Simulation summary

With vdW-DF3-opt2, we obtain for alpha-tin selenide a theoretical Eg of 0.49 eV. When SnSe (Pnma) is measured, the band gap is 0.9 eV (approximate). With r²SCAN, we obtain for NaSbSCl2 [Cmcm] a total magnetic moment per atom of 0.00 μ_B/atom. With HSE06, we obtain for Ba4Hf3PoO12 [I4/m] an enthalpy of formation of -3.02 eV per atom. With r²SCAN, we obtain for alpha-ZrNCl [Pmmn] a calculated density of 3.78 g/cc, an energy relative to competing phases of 40 meV atom⁻¹ and an E_coh of 6.01 eV per atom. Calculations on dipotassium ditelluride [No. 194] (gap: HSE06, wavelength: 589, thickness: 500) with PBE with independent particles and HSE06's gap, where absorption reaches 1 per μm yield an E(α = 1 μm⁻¹) of 1.46 eV. Calculations on BiPbHg2Sr2 [No. 156] with HSE06 yield a calculated density of 8.45 g/cc. Calculations on CaZn [Pm-3m] with PBEsol yield a square-wire resistivity ρ (w = 8 nm, T = 300 K) of 22.4 μΩ cm and a density × phonon-limited electrical resistivity at 300 K of 53.3 μΩ cm g/cm³. With anisotropic Eliashberg theory in r²SCAN, we obtain for CaGa [Cmcm] a superconducting transition temperature from anisotropic Eliashberg theory with the r2SCAN functional of 1.4 K. Calculations on Sc2OsB2 [Immm] with r²SCAN yield a theoretical Eg of 0.00 eV. With PBEsol, we obtain for AlB2 [P6/mmm] a minimum eigenvalue of the electron-phonon resistivity tensor ρe-ph at 300 K of 3.32 μΩ cm, a resistivity anisotropy ρ_max/ρ_min of 1.15, a phonon contribution to the electrical resistivity at 77 K (Ziman formula) of 0.10 μΩ cm, a relative temperature coefficient of the electron-phonon resistivity, d(ln ρ)/dT, at 300 K of 0.55 % per K, a τ_Drude(300 K) of 16.4 fs and a ħω_p (PBEsol) of 9.06 eV. Calculations on K5LiSb2 [P63/mmc] (gap: HSE06, wavelength: 589, thickness: 50) with an independent-particle absorption spectrum (r²SCAN, shifted to HSE06's gap) yield a theoretical absorption onset relative to the band gap of 0.30 eV, a real refractive index (589 nm) of 3.19 and a birefringence at a wavelength of 589 nm of 0.749. Calculations on AlCuCa2C2 [No. 72] with r²SCAN+rVV10 yield a lowest zone-center optical phonon frequency of 94 1/cm and a highest phonon frequency at Γ with the non-analytical term correction of 544 1/cm. With r²SCAN, we obtain for thallium bismuth selenide [No. 166] a calculated density of 7.86 g/cc, an energy relative to competing phases of -49 meV atom⁻¹ and an E_coh of 2.86 eV per atom. With r²SCAN+rVV10, averaged at 300 K, we obtain for Ga2TeS2 [No. 109] a ⟨mh*⟩ of 2.32 mₑ. With HSE06, we obtain for Zn3CaO4 [No. 121] an enthalpy of formation of -1.84 eV per atom. Calculations on ZnZr3 [No. 139] with anisotropic Eliashberg theory in r²SCAN yield a superconducting transition temperature from anisotropic Eliashberg theory with the r2SCAN functional of 0.3 K. Calculations on GaKSbH [No. 186] with HSE06 yield a V/N of 25.2 Å³/atom. Calculations on ZnSeO3 [R-3] with r²SCAN+rVV10 yield a theoretical Eg of 3.72 eV. With r²SCAN, we obtain for Cu3KS2 [No. 164] (element: K) a lowest r2SCAN phonon frequency among zone-center optical and cell-doubling modes of 37 1/cm. With PBE, we obtain for InSc3 [No. 225] a maximum local magnetic moment of 0.43 Bohr magnetons, a magnetic polarization J of 0.18 T, an unsigned degree of spin polarisation at EF of 51 % and an energetic preference for ferromagnetism over the lowest-lying alternative ordering of 9 meV per magnetic atom. Measurements on InSc3 (P63/mmc) find an ordered moment of 0.051 μB (for Sc, magnetisation). Measurements on InSc3 (hexagonal, P63/mmc) find a saturation moment per atom of 0.045 μB. Calculations on fct iron platinum with r²SCAN yield a total magnetic moment per atom of 1.78 μ_B/atom. In the lab, it shows a net moment of 1.7 μB/atom. Calculations on Al3Rh4Mg [No. 123] with PBEsol yield a K0 of 183 GPa. Calculations on HgPb2Br6 [No. 2] with rev-vdW-DF2 yield a theoretical Eg of 2.07 eV. Calculations on vanadium pentoxide [No. 12] with r²SCAN+rVV10 yield a CBM effective mass of 4.56 mₑ.